Simulation summary

[r²SCAN+D4] half-Heusler ErPdBi: cell parameter a = 6.615 Å; vs experiment: a = 6.595 Å (300 K, powder X-ray diffraction)
[OFR2] TmAu2 in I4/mmm: cell parameter a = 3.644 Å, lattice parameter c = 8.851 Å; vs experiment: a = 3.648, c = 8.9 Å (MoSi2 type)
[LAK] rhombohedral LaAlO3 in R-3c, no. 167: cell parameter a = 5.406 Å, lattice parameter c = 13.217 Å; vs experiment: a = 3.78 Å (perovskite)
[revPBE] cubic Sc2O3: cell parameter a = 9.956 Å; vs experiment: a = 9.845 Å (cubic)
[r²SCAN] K2WO4 in C2/m, no. 12: cell parameter a = 12.376 Å, unit-cell parameter b = 6.090 Å, lattice parameter c = 7.535 Å, interaxial angle β = 115.79 degrees; vs experiment: a = 12.39, b = 6.105, c = 7.56 Å (crystal structure determination, on the paper's own axes)
[HSEsol] (NH4)6Sb4(SO4)3F12 in P3, no. 143: cell parameter a = 17.096 Å, lattice parameter c = 7.440 Å; vs experiment: a = 16.993, c = 7.514 Å (trigonal, single crystal, 153 K, X-ray diffraction)
[PBE] Li(H2SeO3)(HSeO3) in Pc, no. 7: cell parameter a = 5.569 Å, unit-cell parameter b = 8.493 Å, lattice parameter c = 7.197 Å, interaxial angle β = 122.78 degrees
[vdW-DF2] D03 Fe3Ga: cell parameter a = 5.899 Å; vs experiment: a = 5.812 Å
[PBE+D3] W10O29 in P2/m, no. 10 (remark: D3 may have made this false): cell parameter a = 12.230 Å, unit-cell parameter b = 3.795 Å, lattice parameter c = 23.958 Å, interaxial angle β = 94.63 degrees; vs experiment: a = 12.08, b = 3.782, c = 23.62 Å (polycrystal, powder X-ray diffraction, on the paper's own axes)
[r²SCAN+rVV10] wurtzite ZnO in P63mc: cell parameter a = 3.226 Å, lattice parameter c = 5.194 Å; vs experiment: a = 3.249, c = 5.205 Å (wurtzite, synthetic)
[vdW-DF3-opt2] Ni2TiIn in Fm-3m: cell parameter a = 6.076 Å; vs experiment: a = 6.098 Å (X-ray diffraction)
[B3LYP] Ru2Si3 in Pbcn, no. 60: cell parameter a = 11.197 Å, unit-cell parameter b = 8.994 Å, lattice parameter c = 5.593 Å; vs experiment: a = 10.991, b = 8.905, c = 5.495 Å (diffraction, on the paper's own axes)
[LAK] B2 ScRu: cell parameter a = 3.242 Å; vs experiment: a = 3.203 Å (diffraction)
[MS2] ferroelectric SrBi2Nb2O9: cell parameter a = 24.904 Å, unit-cell parameter b = 5.563 Å, lattice parameter c = 5.578 Å; vs experiment: a = 25, b = 5.506, c = 5.506 Å (diffraction, on the paper's own axes)
[r²SCAN+D4] RhSi in P21/c: cell parameter a = 4.552 Å, unit-cell parameter b = 4.562 Å, lattice parameter c = 5.547 Å, interaxial angle β = 115.35 degrees; vs experiment: a = 4.588, b = 4.568, c = 5.535 Å (on the paper's own axes)
[PBE] YbP in Fm-3m, no. 225: cell parameter a = 5.615 Å; vs experiment: a = 5.542 Å (rock salt (NaCl type), single crystal, 300 K, X-ray diffraction)